First-principles data

Formula  Symmetry  System  Method  Remark  V/N [Å3/atom]  experiment
LiTaO$_{3}$  Pnma  -  SevenNet-l3i5 (machine-learned potential)  -  10.9  LiTaO3 (R3c): volume = 10.56 Å³/atom (diffraction)
ordered Mg$_{0.25}$Zn$_{0.75}$S$_{0.25}$Se$_{0.75}$  Pm  biaxial ε$_{∥}$ = +1%, (001) plane  DFT-r2SCAN  -  22.9  -
IrRhAl$_{2}$  P4/mmm  -  DFT-PBEsol  -  13.3  -
ordered In$_{0.5}$Ga$_{0.5}$Se  R3m  -  PBE+D3(BJ)  -  26.7  -
simple cubic Si  -  -  DFT (LDA)  -  15.6  Si (Fd-3m): volume = 20.02 Å³/atom (298 K, diffraction)
1T-HfSe$_{2}$  P-3m1  at 3 gigapascals  r2SCAN+rVV10  -  23.4  -
Mn$_{4}$N  Pm-3m  -  DFT-PBEsol  doubtful  10.1  volume = 11.57 Å³/atom (diffraction)
NaMgAs  P4/nmm  -  PET-OMAD-S (machine-learned potential)  -  22.8  volume = 23.18 Å³/atom (diffraction)
Ti$_{4}$H$_{5}$  P-42m  biaxial ε$_{∥}$ = -1.5%, (001) plane  CHGNet 0.3.0 (machine-learned potential)  -  9.0  -
GaAl$_{2}$As$_{3}$  P3m1  -  PET-MAD-S 1.6 (machine-learned potential)  -  22.9  -
cubic perovskite RbMnF3  Pm-3m  -  CHGNet 0.3.0 (machine-learned potential)  -  15.9  -
Rb$_{2}$Ti$_{3}$CrO$_{9}$  C2/m  -  PBE+U  -  14.4  -
AlB3N4  R3m  at 3 GPa  DFT-PBE  -  7.0  -
cubic Rb$_{3}$Bi  -  -  DFT-r2SCAN  -  45.6  -
Pd3Ag3Sn2  Pmm2  -2.4% biaxial strain in the (100) plane  rSCAN  -  16.8  -
Sc$_{3}$Ga$_{2}$AlN$_{6}$  Cm  -  DFT-PBE  -  12.7  -
NbCl$_{5}$  I4/m  -  PBE+D3(BJ)  -  26.6  NbCl5 (C2/m): volume = 26.79 Å³/atom (diffraction)
GeSc2SeTe3  Imm2  at 0.5 GPa  PET-OMAD-S (machine-learned potential)  -  26.6  -
B$_{6}$N$_{5}$P  Cm  -  PBE+D3(BJ)  -  10.9  -
Ba$_{2}$La$_{2}$MnO$_{6}$  I4/mmm  -  PET-OMat-S (machine-learned potential)  -  17.7  -
NbIr  Pmma  -  DFT-PBE  -  16.2  NbIr (P4/mmm): volume = 15.67 Å³/atom (diffraction)
IrCu  P-6m2  uniaxial strain ε = -0.75% along [1-100]  PET-MAD-S 1.6 (machine-learned potential)  -  13.2  -
InBN$_{2}$  P-4m2  -  SCAN  -  10.0  -
TiSnS$_{4}$  Imma  -  DFT-PBE  -  22.5  -